Within GGA-PBE, LuAuSn in F-43m (at a pressure of 2 GPa) is found to have a volume of 24 Å³/atom. Experiment gives LuAuSn (F-43m) at ambient pressure a volume of 23.58 Å³/atom (diffraction).
Within GGA-PBEsol, Ru3Ir2Co in P-3m1 (-1.5% [0001] uniaxial strain) is found to have a volume of 13 Å³/atom.
ordered HgSe0.5Te0.5 in R-3m was studied in GGA-PBEsol, where its volume equals 25 Å³/atom.
Sc3GaAl4N8 in R-3m was studied in PET-MAD-S 1.6+D3(BJ) (machine-learned potential), where its volume equals 9 Å³/atom.
Within rev-vdW-DF2, WReS4 in P-6m2 (at a pressure of 4.5 GPa) is found to have a volume of 17 Å³/atom.
Within GGA-PBEsol, ErCuSn in F-43m is found to have a volume of 22 Å³/atom.
Within DFT-LDA, nevskite (BiSe) in P-3m1 (-1.6% biaxial strain in the (0001) plane) is found to have a volume of 28 Å³/atom. When unstrained BiSe (Fm-3m) is measured, the volume is 26.87 Å³/atom (diffraction).
MgSnAs2 in Ima2 was studied in GGA-PBE, where its volume equals 23 Å³/atom.
face-centered cubic ruthenium was studied in GGA-PBE, where its volume equals 14 Å³/atom. In experiments on Ru (P63/mmc), the volume is 13.55 Å³/atom (diffraction).
chalcopyrite lithium aluminum telluride was studied in CHGNet 0.3.0 (machine-learned potential), where its volume equals 30 Å³/atom.
Within GGA-PBEsol, ordered Cu2Sb0.5As0.5 in P4mm (+1% [100] uniaxial strain) is found to have a volume of 15 Å³/atom.
Bi8S9 in R-3m was studied in rev-vdW-DF2, where its volume equals 28 Å³/atom.
Within GGA-PBE, ordered Hf0.5Zr0.5C in P4/mmm is found to have a volume of 13 Å³/atom.
Within PET-OMAD-S (machine-learned potential), ordered Ge1.5Si1.5N4 in P31c is found to have a volume of 11 Å³/atom.
Within r2SCAN meta-GGA, NbV4Si3 in I4/mcm is found to have a volume of 14 Å³/atom.
Within GGA-PBEsol, yttrium tantalate in P-4m2 is found to have a volume of 11 Å³/atom. Measurements on YTaO4 (P2/c) find a volume of 12.21 Å³/atom (diffraction).